Simulation summary

[DFT (r2SCAN)] PtIrCaSi₂ [I4̄m2]: bare Drude plasma energy = 4.21 eV, minimum unscreened plasma energy over polarizations = 4.02 eV, lowest-energy plasmon = 16.94 eV, localized surface plasmon resonance quality factor −ε_1/ε_2 at 633 nm = 0.15, α_s (opaque sample) = 46 %, T_lum (film thickness 10 nm) = 31 %
[DFT (r2SCAN)] CrB-type GaPr: bare Drude plasma energy = 2.92 eV, minimum unscreened plasma energy over polarizations = 2.62 eV, lowest-energy plasmon = 12.69 eV, α_s (opaque sample) = 51 %, T_lum (film thickness 10 nm) = 33 %, spectral extent of optical hyperbolicity = 0.00 eV
[DFT (r2SCAN)] Y₄P₂SeS [P2/m]: bare Drude plasma energy = 4.71 eV, minimum unscreened plasma energy over polarizations = 4.18 eV, lowest-energy plasmon = 1.83 eV, energy width of the transparent range above the plasmon = 0.43 eV, α_s (opaque sample) = 52 %, T_lum (film thickness 10 nm) = 82 %
[DFT (r2SCAN)] Ba2ScRhO6 [Fm-3m]: bare Drude plasma energy = 1.72 eV, lowest-energy plasmon = 0.82 eV, energy width of the transparent range above the plasmon = 0.29 eV, α_s (opaque sample) = 78 %, T_lum (film thickness 10 nm) = 81 %, mean imaginary dielectric constant ε₂ due to interband transitions at wavelengths of 800 to 2500 nm = 1.6
[DFT (r2SCAN)] Cu₆LuO₈I [Fm3̄m]: bare Drude plasma energy = 1.64 eV, lowest-energy plasmon = 12.08 eV, α_s (opaque sample) = 72 %, T_lum (film thickness 10 nm) = 57 %, mean imaginary dielectric constant ε₂ due to interband transitions at wavelengths of 800 to 2500 nm = 7.3
[DFT (r2SCAN)] La2PtAu3 [Pmm2]: bare Drude plasma energy = 4.52 eV, minimum unscreened plasma energy over polarizations = 3.93 eV, lowest-energy plasmon = 10.77 eV, localized surface plasmon resonance quality factor −ε_1/ε_2 at 633 nm = 0.17, α_s (opaque sample) = 46 %, T_lum (film thickness 10 nm) = 43 %
[DFT (r2SCAN)] NiSbAs [Pmn2₁]: bare Drude plasma energy = 4.37 eV, minimum unscreened plasma energy over polarizations = 3.92 eV, lowest-energy plasmon = 18.51 eV, α_s (opaque sample) = 41 %, T_lum (film thickness 10 nm) = 13 %, spectral extent of optical hyperbolicity = 0.00 eV
[DFT (r2SCAN)] InCuPdZr [F4̄3m]: bare Drude plasma energy = 3.87 eV, lowest-energy plasmon = 13.29 eV, interband absorption edge = 0.36 eV, localized surface plasmon resonance quality factor −ε_1/ε_2 at 633 nm = 0.04, α_s (opaque sample) = 50 %, T_lum (film thickness 10 nm) = 37 %
[DFT (r2SCAN)] Au₆Ca₅ [Immm]: bare Drude plasma energy = 4.30 eV, minimum unscreened plasma energy over polarizations = 3.96 eV, lowest-energy plasmon = 10.62 eV, localized surface plasmon resonance quality factor −ε_1/ε_2 at 633 nm = 0.15, α_s (opaque sample) = 40 %, T_lum (film thickness 10 nm) = 47 %
[DFT (r2SCAN)] NiIrSb [P4/nmm]: bare Drude plasma energy = 3.18 eV, minimum unscreened plasma energy over polarizations = 2.79 eV, lowest-energy plasmon = 21.68 eV, α_s (opaque sample) = 46 %, T_lum (film thickness 10 nm) = 24 %, spectral extent of optical hyperbolicity = 0.00 eV
[DFT (r2SCAN)] Al₅TlAc₅ [P6̄m2]: bare Drude plasma energy = 2.33 eV, lowest-energy plasmon = 11.28 eV, localized surface plasmon resonance quality factor −ε_1/ε_2 at 633 nm = 0.07, α_s (opaque sample) = 38 %, T_lum (film thickness 10 nm) = 17 %, spectral extent of optical hyperbolicity = 0.00 eV
[DFT (r2SCAN)] Au₂La₃Ca [Pmc2₁]: bare Drude plasma energy = 2.30 eV, minimum unscreened plasma energy over polarizations = 1.99 eV, lowest-energy plasmon = 11.02 eV, localized surface plasmon resonance quality factor −ε_1/ε_2 at 633 nm = 0.48, α_s (opaque sample) = 40 %, T_lum (film thickness 10 nm) = 31 %
[DFT (r2SCAN)] Tm3Ru [Pnma]: bare Drude plasma energy = 1.97 eV, minimum unscreened plasma energy over polarizations = 1.80 eV, lowest-energy plasmon = 13.12 eV, α_s (opaque sample) = 44 %, T_lum (film thickness 10 nm) = 23 %, spectral extent of optical hyperbolicity = 0.00 eV
[DFT (r2SCAN)] Al₂CoHf₆ [P6̄2m]: bare Drude plasma energy = 3.67 eV, minimum unscreened plasma energy over polarizations = 2.06 eV, lowest-energy plasmon = 17.12 eV, α_s (opaque sample) = 45 %, T_lum (film thickness 10 nm) = 24 %, spectral extent of optical hyperbolicity = 0.00 eV
[DFT (r2SCAN)] Zr2AuGa3 [Fmmm]: bare Drude plasma energy = 2.82 eV, minimum unscreened plasma energy over polarizations = 1.98 eV, lowest-energy plasmon = 15.00 eV, α_s (opaque sample) = 46 %, T_lum (film thickness 10 nm) = 21 %, spectral extent of optical hyperbolicity = 0.00 eV
[DFT (r2SCAN)] hcp Li [P6₃/mmc]: bare Drude plasma energy = 6.73 eV, minimum unscreened plasma energy over polarizations = 6.63 eV, lowest-energy plasmon = 7.37 eV, interband absorption edge = 0.97 eV, localized surface plasmon resonance quality factor −ε_1/ε_2 at 633 nm = 6.4, α_s (opaque sample) = 8 % [experimental value: Li (Im-3m): plasma energy = 6.4 eV (by fitting optical data)]
[DFT (r2SCAN)] ZnPtRuHf [F4̄3m]: bare Drude plasma energy = 2.55 eV, lowest-energy plasmon = 15.00 eV, localized surface plasmon resonance quality factor −ε_1/ε_2 at 633 nm = 0.08, α_s (opaque sample) = 45 %, T_lum (film thickness 10 nm) = 31 %, mean imaginary dielectric constant ε₂ due to interband transitions at wavelengths of 800 to 2500 nm = 44
[DFT (r2SCAN)] Ga₃PdLaGe [I4mm]: bare Drude plasma energy = 4.04 eV, minimum unscreened plasma energy over polarizations = 2.56 eV, lowest-energy plasmon = 13.98 eV, α_s (opaque sample) = 39 %, T_lum (film thickness 10 nm) = 19 %, spectral extent of optical hyperbolicity = 0.00 eV
[DFT (r2SCAN)] CoTaP₂ [Pnma]: bare Drude plasma energy = 3.29 eV, minimum unscreened plasma energy over polarizations = 2.32 eV, lowest-energy plasmon = 21.89 eV, α_s (opaque sample) = 50 %, T_lum (film thickness 10 nm) = 25 %, spectral extent of optical hyperbolicity = 0.00 eV
[DFT (r2SCAN)] ordered RhSb₀.₅As₀.₅ [Pmc2₁]: bare Drude plasma energy = 2.88 eV, minimum unscreened plasma energy over polarizations = 2.28 eV, lowest-energy plasmon = 19.60 eV, α_s (opaque sample) = 48 %, T_lum (film thickness 10 nm) = 22 %, spectral extent of optical hyperbolicity = 0.00 eV
[DFT (r2SCAN)] BiNiZr₃ [P2₁/m]: bare Drude plasma energy = 2.31 eV, minimum unscreened plasma energy over polarizations = 1.77 eV, lowest-energy plasmon = 16.02 eV, α_s (opaque sample) = 46 %, T_lum (film thickness 10 nm) = 27 %, spectral extent of optical hyperbolicity = 0.00 eV
[DFT (r2SCAN)] Sn₂Ga₆Zn [C2/m]: bare Drude plasma energy = 6.82 eV, minimum unscreened plasma energy over polarizations = 6.09 eV, lowest-energy plasmon = 13.44 eV, localized surface plasmon resonance quality factor −ε_1/ε_2 at 633 nm = 0.98, α_s (opaque sample) = 20 %, T_lum (film thickness 10 nm) = 13 %
[DFT (r2SCAN)] Pd2Pt3Ge2 [C2/m]: bare Drude plasma energy = 5.01 eV, minimum unscreened plasma energy over polarizations = 4.41 eV, lowest-energy plasmon = 16.24 eV, localized surface plasmon resonance quality factor −ε_1/ε_2 at 633 nm = 0.14, α_s (opaque sample) = 41 %, T_lum (film thickness 10 nm) = 29 %
[DFT (r2SCAN)] CaSc5S6 [C2/m]: bare Drude plasma energy = 4.50 eV, minimum unscreened plasma energy over polarizations = 3.82 eV, lowest-energy plasmon = 2.57 eV, energy width of the transparent range above the plasmon = 0.98 eV, localized surface plasmon resonance quality factor −ε_1/ε_2 at 633 nm = 2.2, α_s (opaque sample) = 32 %
[DFT (r2SCAN)] PtPd₂Ru [P4mm]: bare Drude plasma energy = 5.92 eV, minimum unscreened plasma energy over polarizations = 5.05 eV, localized surface plasmon resonance quality factor −ε_1/ε_2 at 633 nm = 0.96, α_s (opaque sample) = 21 %, T_lum (film thickness 10 nm) = 14 %, spectral extent of optical hyperbolicity = 0.00 eV
[DFT (r2SCAN)] Ga₄Pt₃IrSr₂ [P4̄m2]: bare Drude plasma energy = 4.03 eV, minimum unscreened plasma energy over polarizations = 3.22 eV, lowest-energy plasmon = 13.13 eV, localized surface plasmon resonance quality factor −ε_1/ε_2 at 633 nm = 0.33, α_s (opaque sample) = 37 %, T_lum (film thickness 10 nm) = 26 %
[DFT (r2SCAN)] MgCuIn2 [P4mm]: bare Drude plasma energy = 8.91 eV, minimum unscreened plasma energy over polarizations = 8.34 eV, lowest-energy plasmon = 11.50 eV, localized surface plasmon resonance quality factor −ε_1/ε_2 at 633 nm = 2.2, α_s (opaque sample) = 13 %, T_lum (film thickness 10 nm) = 18 %
[r2SCAN+rVV10] Bi₄AuPt₃Sr₂ [P4̄m2]: bare Drude plasma energy = 3.86 eV, minimum unscreened plasma energy over polarizations = 2.74 eV, lowest-energy plasmon = 11.69 eV, localized surface plasmon resonance quality factor −ε_1/ε_2 at 633 nm = 0.23, α_s (opaque sample) = 43 %, T_lum (film thickness 10 nm) = 34 %
[DFT (r2SCAN)] SnZr₅Ge₂ [I4/mcm]: bare Drude plasma energy = 2.34 eV, minimum unscreened plasma energy over polarizations = 1.93 eV, lowest-energy plasmon = 16.90 eV, α_s (opaque sample) = 49 %, T_lum (film thickness 10 nm) = 29 %, spectral extent of optical hyperbolicity = 0.00 eV
[DFT (r2SCAN)] Zn₅RuHf₆ [Cmmm]: bare Drude plasma energy = 1.67 eV, minimum unscreened plasma energy over polarizations = 1.35 eV, lowest-energy plasmon = 15.94 eV, α_s (opaque sample) = 43 %, T_lum (film thickness 10 nm) = 18 %, spectral extent of optical hyperbolicity = 0.00 eV
[DFT (r2SCAN)] Zr₂Hf [Cmcm]: bare Drude plasma energy = 3.79 eV, minimum unscreened plasma energy over polarizations = 3.22 eV, lowest-energy plasmon = 9.60 eV, localized surface plasmon resonance quality factor −ε_1/ε_2 at 633 nm = 0.04, α_s (opaque sample) = 39 %, T_lum (film thickness 10 nm) = 16 %
[DFT (r2SCAN)] Zr2TiIr2In3 [Amm2]: bare Drude plasma energy = 2.64 eV, minimum unscreened plasma energy over polarizations = 1.74 eV, lowest-energy plasmon = 14.09 eV, localized surface plasmon resonance quality factor −ε_1/ε_2 at 633 nm = 0.04, α_s (opaque sample) = 40 %, T_lum (film thickness 10 nm) = 19 %